compound, symmetry, case, theory, result, measured
C15 NaAu₂, -, at 2.5 GPa, SCAN, DOS near E_F (about ±0.2 eV) 0.215 states/eV per atom, -
AuSb₄, #15, -, PET-OMAD-S (machine-learned potential), atomic volume 26.4 A^3/atom, -
WO₃, #221, -1% uniaxial strain along [110], PBE, atomic volume 14.0 A^3/atom, unstrained WO3 (P21/c): volume 13.22 Å³/atom (diffraction)
η2-AlCu, -, -, EAM (force field), atomic volume 13.4 A^3/atom, volume 14.03 Å³/atom (diffraction)
PbSc₂B₂O₇, #155, -, PBE, atomic volume 17.2 A^3/atom, -
Hf₃ZrO₈, #38, -2% uniaxial strain along [001], r2SCAN, lattice parameter a 3.580 Å; b-axis length 7.157 Å; c lattice constant 10.17 Å; ρ_calc 9.623 g cm⁻³; mean nearest-neighbour distance 2.064 Å; shortest Zr nearest-neighbour distance 2.077 Å, -
CdZn₃O₄, #8, +2% uniaxial strain along [100], PBE, longest Zn–X distance (X = first-shell neighbor) 2.065 Å; mean transverse normal strain -0.741 %, -
YSc₂In₂N₅, #160, -, PBEsol, lattice parameter a 3.294 Å; c lattice constant 39.42 Å; ρ_calc 6.434 g cm⁻³; mean nearest-neighbour distance 2.289 Å; shortest Sc nearest-neighbour distance 2.248 Å; longest Sc–X distance (X = first-shell neighbor) 2.300 Å, -
TeTiO₄, #65, -, PBEsol, atomic volume 12.2 A^3/atom, -
Nowotny–Juza LiMgAs, -, -, PBE, atomic volume 19.9 A^3/atom, -
In₅GaN₆, #156, +1% uniaxial strain along [0001], LDA, atomic volume 14.7 A^3/atom, -
LuAlO₃, #148, -, LDA, enthalpy of formation -3.61 eV/atom, -